formula & symmetry & case & functional & remark & result & experimental value \\
\hline
tetragonal Al$_2$BP$_3$ & I$\bar{4}$m2 & +1% uniaxial strain along [100], other dimensions held & HSE06 hybrid DFT & - & calculated band gap 1.55 eV & - \\
rhombohedral ScAlN$_2$ & R$\bar{3}$m & - & PBEsol on HSE06 bands with spin–orbit coupling & doubtful & electron mobility at 300 K (mean over directions) 517.9 cm²/(V s); electron mobility at 300 K (in the basal plane) 504.4 cm²/(V s); electron mobility at 300 K (along c) 544.7 cm²/(V s); hole mobility at 300 K (mean over directions) 326.8 cm²/(V s); hole mobility at 300 K (in the basal plane) 179.3 cm²/(V s); hole mobility at 300 K (along c) 621.7 cm²/(V s) & - \\
rock-salt SrSe & Fm$\bar{3}$m & -0.75% uniaxial strain along [001] & DFT (PBEsol) & - & volume 29.6 Å³/atom & unstrained SrSe (Fm-3m): volume 30.23 Å³/atom (diffraction) \\
2H-SnS$_2$ & - & -0.5% biaxial strain in the (0001) plane & PBE+D3(BJ) & - & hole mass (harmonic mean over directions) 0.773 m_e; shear modulus (Hill average) 23.31 GPa; Young's modulus (Hill average) 57.70 GPa; elastic constant C11 130.6 GPa; elastic constant C12 34.25 GPa & - \\